First-principles data

## rhombohedral BiSbSeTe2 [R3m]
GGA-PBE results
remark: doubtful: it includes the strain energy of another functional's geometry
formation enthalpy: -0.23 eV per atom

## hexagonal K3Sb
GGA-PBEsol results
polycrystalline shear modulus in the Voigt-Reuss-Hill approximation: 6.81 GPa
Hill-averaged Young's modulus: 17.39 GPa
single-crystal elastic constant C11: 24.77 GPa
single-crystal elastic constant C12: 11.50 GPa
single-crystal elastic constant C13: 3.89 GPa

## orthorhombic sodium nickel oxide (NaNiO2) [Cmcm], FM ordering
r2SCAN meta-GGA results
net spin moment: 0.25 μB/atom

## cubic manganese sulfide (Mn3S4) [Fd-3m]
RPBE results
remark: not the ground state
net spin moment: 1.81 μB/atom

## monoclinic Au-Ag-In-Bi compound AuAg7InBi [Pm]
GGA-PBEsol results
volume per atom: 19.3 Å³/atom

## orthorhombic Ge3Si5 [Cmm2], uniaxial strain ∥ [010]: -1.6%
GW (G₀W₀@PBEsol) results
theoretical VBM–CBM gap: 0.61 eV

## rhombohedral Cd2SeTe [R3m]
MACE-MPA-0 (machine-learned potential) results
polycrystalline shear modulus in the Voigt-Reuss-Hill approximation: 12.93 GPa
Hill-averaged Young's modulus: 34.68 GPa
single-crystal elastic constant C11: 58.37 GPa
single-crystal elastic constant C12: 27.51 GPa
single-crystal elastic constant C13: 23.03 GPa
single-crystal elastic constant C33: 63.34 GPa

## rutile HfO2
MACE-MPA-0+D3(BJ) (machine-learned potential) results
bulk modulus B0: 218 GPa
measured: HfO2 (PbCl2 type, Pnma): bulk modulus = 340 GPa

## MnFe2Pd4Pt5 [Pmm2], -1% uniaxial strain along [010]
GGA-PBE results
electronic density of states near the Fermi level (within about 0.4 eV): 0.858 states/eV per atom
spin polarization near EF: -21.11 %
largest on-site spin moment: 3.895 Bohr magnetons

## L12 TaAl3
GGA-PBE results
wavenumber of the lowest-lying optical phonon at the Brillouin zone centre (negative if imaginary): 190.0 1/cm

## orthorhombic Na2TeO3 [Pma2], uniaxial strain ∥ [100]: +1.5%
HSE06@PBE results
theoretical direct gap Eg,dir: 4.419 eV

## rock-salt SrS [Fm-3m], uniaxial strain ∥ [001]: +2%
r2SCAN meta-GGA results
wavenumber of the lowest-lying optical phonon at the Brillouin zone centre (negative if imaginary): 156.0 1/cm

## rhombohedral lanthanum iron gallium oxide (La2FeGaO6) [R-3], lattice parameters set to La2FeAlO6 values
LDA+U results
net spin moment: 0.50 μB/atom

## magnesium zinc chloride (MgZnCl4), atomically thin sheet
HSE06 hybrid DFT results
theoretical VBM–CBM gap: 6.29 eV

## trigonal CaH12O6Br2 [P321], +1% strain along [0001], no Poisson relaxation
vdW-DF-cx results
average electron effective mass: 0.40 m_e

## C15 CaPd2, at a pressure of 3 GPa
GGA-PBE results
electronic density of states near the Fermi level (within about 0.2 eV): 0.569 states/eV per atom

## GaAlN2 [Pm], -1.2% biaxial strain in the (010) plane
PET-MAD-S 1.6 (machine-learned potential) results
volume per atom: 10.7 Å³/atom

## trigonal InGa3TeSe3 [P3m1]
PBE+D3(BJ) results
single-crystal elastic constant C13: 10.49 GPa
single-crystal elastic constant C33: 37.32 GPa
single-crystal elastic constant C44: 9.28 GPa
Poisson's ratio from the Hill-averaged bulk and shear moduli: 0.251

## trigonal InAl2P2As [P3m1], under +1.12% shear between [1-100] and [11-20]
GGA-PBE results
remark: doubtful
average electron effective mass: 0.36 m_e

## monoclinic tin germanide (Sn7Ge) [Cm]
MACE-MPA-0 (machine-learned potential) results
bulk modulus B0: 40 GPa

## WTeO6 [Pmmn]
DFT-LDA results
remark: doubtful
electronic density of states near the Fermi level (within about 0.4 eV): 0.190 states/eV per atom

## orthorhombic nickel silicide (NiSi) [Pmmn]
r2SCAN meta-GGA results
electronic density of states near the Fermi level (within about 0.2 eV): 0.256 states/eV per atom
average Fermi velocity: 6.163 10⁵ m/s

## Zr3Te2S [R32], +0.8% biaxial strain in the (0001) plane
GGA-PBE results
wavenumber of the lowest-lying optical phonon at the Brillouin zone centre (negative if imaginary): 111.7 1/cm

## β-Co, at a pressure of 10 GPa
GGA-PBE results
volume per atom: 10.4 Å³/atom
measured: Co (Fm-3m) at ambient pressure: volume = 11.13 Å³/atom (diffraction)

## tetragonal calcium ruthenium phosphide (CaRu2P2) [I4/mmm]
revPBE results
electronic density of states near the Fermi level (within about 0.2 eV): 0.285 states/eV per atom

## cubic barium titanium tin oxide (Ba2TiSnO6) [Fm-3m], ε_biax = -2.4% in the (001) plane
GGA-PBEsol results
ΔE vs. the undeformed cell: 17.61 meV per atom
average of the two in-plane principal stresses (tension taken as positive): -9.026 GPa

## orthorhombic tantalum hafnium tungsten nitride (TaHfW2N4) [Pmm2], Pmm2 ordered phase, 22% dissimilar pairs
r2SCAN meta-GGA results
electronic density of states near the Fermi level (within about 0.4 eV): 0.260 states/eV per atom
energy relative to the Pmm2 ordering with 44% unlike pairs: 55.41 meV per atom

## tetragonal cadmium copper oxide (CdCuO2) [P4/mmm]
SevenNet-l3i5 (machine-learned potential) results
formation enthalpy: -0.69 eV per atom

## cubic Y-Au compound YAu3 [Pm-3m]
DFT-LDA results
volume per atom: 19.1 Å³/atom

## trigonal Ge3C [P-3m1]
GGA-PBEsol results
formation enthalpy: 0.54 eV per atom

## wurtzite SiGe [P63mc], -2% uniaxial strain along [1-100]
DFT-LDA results
remark: without LO-TO splitting
ω_max(Γ): 419 1/cm
measured: Si0.5Ge0.5 (diamond-type random alloy, Fd-3m): highest zone-centre phonon = 490 cm⁻¹ (film, 300 K, Raman scattering)

## hexagonal iron germanide (Fe2Ge) [P63/mmc]
GGA-PBEsol results
electronic density of states near the Fermi level (within about 0.2 eV): 0.950 states/eV per atom
spin polarization near EF: -39.76 %
largest on-site spin moment: 2.246 Bohr magnetons